Calculated properties

DFT-LDA gives SnSi$_4$Ge$_5$ (Cm) (+3% uniaxial strain along [001]) a strain energy per atom of 9.432 meV/atom and an axial stress under uniaxial loading (tensile positive) of 4.592 GPa. r2SCAN meta-GGA predicts that ZrSiC2 (P3m1) (on the lattice of TiSiC2) has a ⟨d$_{NN}$⟩ of 1.905 angstrom and a ⟨d⟩ from the Zr site to its 4 NNs of 2.058 angstrom. PBE+U predicts that CdCoTi$_2$O$_6$ (Pmc2$_1$) has an atomic volume of 11 A^3/atom. TPSS gives WMo$_5$C$_6$ (Amm2) (-0.5% uniaxial strain along [001]) an atomic volume of 10 A^3/atom. GW (G0W0@PBEsol) predicts that AlB$_2$N$_3$ (P6$_3$mc) (-0.5% biaxial strain in the (0001) plane) has a calculated VBM–CBM gap of 5.2 eV. revPBE gives Zn2CdPb (F-43m) (remark: doubtful) a mean density of states in a window of roughly ±0.2 eV centred on E$_F$ of 0.396 states/eV per atom. r2SCAN+D3(BJ) gives double perovskite Rb$_2$AgSbCl$_6$ (-1.2% biaxial strain in the (111) plane) an electron effective mass m* of 0.36 mₑ. DFT (PBEsol) gives a freestanding sheet of GeBiSbTe₄ an electron effective mass m* of 0.09 mₑ. DFT (PBE) predicts that ZrGeSi$_2$O$_8$ (R3m) has an atomic volume of 21 A^3/atom. GW (G0W0@PBE) gives BiSbS2I2 (Pmn21) (+0.5% uniaxial strain along [100]) a calculated lowest direct band-gap energy E$_{dir}$ of 2.276 eV. DFT (PBE) predicts that RbCd$_2$AsTe (I$\bar{4}$m2) has a formation enthalpy of -0.3 eV/atom. PET-OMat-S (machine-learned potential) predicts that AgFeOTe (R3m) (remark: not the ground state) has a lowest Γ-point phonon frequency excluding acoustic modes (imaginary reported as negative) of 17.26 cm-1. DFT-LDA gives SnMoSe$_4$ (P2/m) (on the lattice of SnMoS4) a mean density of states in a window of roughly ±0.2 eV centred on E$_F$ of 0.550 states/eV per atom. DFT (PBE) predicts that HfSi$_2$O$_6$ (C222) (at 3 GPa) has a calculated lowest direct band-gap energy E$_{dir}$ of 5.335 eV. PBE0 predicts that 4H-ZnS (started as P63mc (form 1)) has a calculated VBM–CBM gap of 4.2 eV. Experiment gives ZnS (P63mc) a band gap of 3.85 eV (4H). DFT (PBE) gives ScTaIn2 (Cmmm) a mean density of states in a window of roughly ±0.4 eV centred on E$_F$ of 0.646 states/eV per atom. HSE06@PBE predicts that WMo$_2$S$_6$ (Cm) (+1.5% uniaxial strain along [010]) has a calculated VBM–CBM gap of 1.3 eV. MACE-MPA-0 (machine-learned potential) gives LaBiAl2O6 (I-42m) (+2.4% biaxial strain in the (001) plane) an atomic volume of 11 A^3/atom. DFT-LDA predicts that Zn$_4$Ta$_2$O$_9$ (P$\bar{3}$c1) (+3% biaxial strain in the (10-10) plane) has an atomic volume of 11 A^3/atom. DFT (PBE) predicts that orthorhombic PbCl$_2$ (+3.6% biaxial strain in the (010) plane) has an atomic volume of 29 A^3/atom. In the lab, unstrained PbCl2 (Pnma) shows a volume of 25.91 Å³/atom (diffraction). PBE+D3(BJ) predicts that TaSnTe$_4$ (P2/m) has a calculated density of 7.662 g/cm3, a ⟨d$_{NN}$⟩ of 2.819 angstrom, an a-axis lattice constant of 6.285 angstrom, a lattice constant b of 3.768 angstrom, a c lattice constant of 7.426 angstrom and an angle between the a and c axes of the conventional cell of 93.41 °. PET-OMat-S (machine-learned potential) predicts that Cr2S3 (R-3) has an atomic volume of 17 A^3/atom. HSE06@PBE predicts that Sn$_2$OH$_2$ (C2/m) (+1.5% biaxial strain in the (010) plane, other dimensions held) has a calculated VBM–CBM gap of 0.8 eV. SevenNet-l3i5 (machine-learned potential) predicts that CuGaHfTiO$_6$ (R3) has a lowest Γ-point phonon frequency excluding acoustic modes (imaginary reported as negative) of 54.58 cm-1. PET-OMAD-S (machine-learned potential) predicts that RuTi (Pm$\bar{3}$m) (on the lattice of RuZr) (remark: without LO-TO splitting) has an ω$_{max}$(Γ) of 126 cm-1. PBE+D3(BJ) gives WSSe (P3m1) a calculated density of 8.783 g/cm3, a ⟨d$_{NN}$⟩ of 2.462 angstrom, an a-axis lattice constant of 3.215 angstrom and a c lattice constant of 24.91 angstrom. DFT (PBEsol) predicts that Hf$_3$Co$_4$Ni$_2$Si$_6$ (Fmmm) has a mean density of states in a window of roughly ±0.4 eV centred on E$_F$ of 0.578 states/eV per atom and an energy relative to the F222 ordering of -9.074 meV/atom. DFT (PBEsol) predicts that ZrMoO5 (Pm) (-2% biaxial strain in the (010) plane) has a calculated VBM–CBM gap of 0.5 eV. MACE-MPA-0 (machine-learned potential) gives Hf$_2$SiO (R$\bar{3}$m) (remark: doubtful: it relaxed to a cell whose proportions differ from the given one's by over 8%; without LO-TO splitting) an ω$_{max}$(Γ) of 282 cm-1. SevenNet-0 (machine-learned potential) predicts that InGaAl2N4 (Pm) (+2.25% biaxial strain in the (010) plane) has an atomic volume of 13 A^3/atom. r2SCAN meta-GGA gives CsBe$_2$BO$_3$F$_2$ (R32) a formation enthalpy of -3.1 eV/atom. PET-MAD-S 1.6 (machine-learned potential) gives Pb$_3$C$_2$Ge (P2$_1$) a K$_0$ of 64 GPa.